Simulation summary

Q: What does DFT (PBE) give for VMoS4 (P-6m2, No. 187) (at the lattice parameters of MoVSe4) (remark: doubtful: the average over energy may be far from the value at the Fermi level itself, and can even change the other way)?
A: The D(E) averaged from about 0.2 eV below to about 0.2 eV above EF is 0.243 states/eV per atom.

Q: What does PBE+U give for NbNi3Na2O8 (R-3m, No. 166)?
A: The mean atomic volume is 12.0 Å3/atom.

Q: What does DFT-LDA give for InAu (Cmmm, No. 65) (at 6 GPa)?
A: The D(E) averaged from about 0.2 eV below to about 0.2 eV above EF is 0.253 states/eV per atom.

Task: estimate the r2SCAN meta-GGA result for ZnMgO2 (R-3m, No. 166) (-0.5% isotropic strain within the (0001) plane).
Answer: calculated minimum direct band gap 3.971 eV
In the lab, ZnMgO2 (alloy, P63mc) shows a band gap of 4.5 eV (film).

Task: estimate the TPSS result for HfO2 (hafnium oxide) (Pbca, No. 61).
Answer: calculated bandgap 4.06 eV
In experiments on HfO2 (monoclinic, P21/c), the band gap is 5.7 eV.

Task: estimate the MACE-MPA-0 (machine-learned potential) result for Al2In3P2As3 (R3m, No. 160).
Answer: VRH shear modulus G 26.67 GPa, Hill-averaged Young's modulus 70.51 GPa, elastic modulus C11 112.2 GPa, elastic modulus C12 48.46 GPa, elastic modulus C13 38.21 GPa and elastic modulus C33 119.3 GPa

Task: estimate the DFT (PBE) result for an isolated sheet of InSbTe3.
Answer: electron work function 5.00 eV

Task: estimate the DFT (PBE) result for SnGaCo2 (P4/mmm, No. 123) (at 3 GPa).
Answer: mean carrier speed at the Fermi energy 4.772 10⁵ m/s and largest single-site spin moment (m_max) 0.715 μB

Task: estimate the DFT (PBE) result for SrEuSeTe (R3m, No. 160) (-3% uniaxial strain parallel to [0001]).
Answer: a-axis length 4.569 Å, unit cell dimension c 21.66 Å, volumetric mass density 5.675 g/cm³, mean NN distance 3.151 Å, smallest first-neighbour distance of strontium 3.160 Å and largest Sr–ligand distance in the first coordination shell 3.292 Å

Task: estimate the PET-OMAD-S (machine-learned potential) result for 4H-Ag (P63/mmc) (started as P63/mmc).
Answer: mean atomic volume 16.6 Å3/atom
Experimentally, it has a volume of 18.04 Å³/atom (diffraction).

Q: What does DFT-LDA give for TiNb2HfC4 (C2/m, No. 12)?
A: The D(E) averaged from about 0.2 eV below to about 0.2 eV above EF is 0.312 states/eV per atom.

Q: What does DFT (PBEsol) give for NbCrSi (P3m1)?
A: The ρ0λ within the basal plane is 10.25 10⁻¹⁶ Ω m² and the ρλ figure of merit for c-axis transport is 8.121 10⁻¹⁶ Ω m².

Task: estimate the DFT (PBEsol) result for Li2CdSnS4 (Pmn21) (+2.4% biaxial strain in the (001) plane).
Answer: largest Li–ligand distance in the first coordination shell 2.492 Å and εzz (z normal to the (001) plane) -1.790 %

Q: What does HSE06 hybrid DFT give for CuNaH2O2 (C2, No. 5)?
A: The calculated minimum direct band gap is 4.361 eV.

Q: What does SevenNet-l3i5+D3(BJ) (machine-learned potential) give for SnAl2SrO6 (R32, No. 155)?
A: The mean atomic volume is 10.5 Å3/atom.

Q: What does DFT (PBE) give for HfAl2BaO6 (I-42m, No. 121)?
A: The calculated minimum direct band gap is 3.466 eV.